Calculated properties

Ru₂InSb₅ [P2₁/c, #14] was studied in r2SCAN+rVV10, where its volume equals 23.3 Å³/atom. In experiments on Sc2Te3 (Fddd), the volume is 29.41 Å³/atom (298 K, diffraction). Within r2SCAN+rVV10, Sc₂Te₃ [Pbcn, #60] (no spin) is found to have a volume of 29.5 Å³/atom.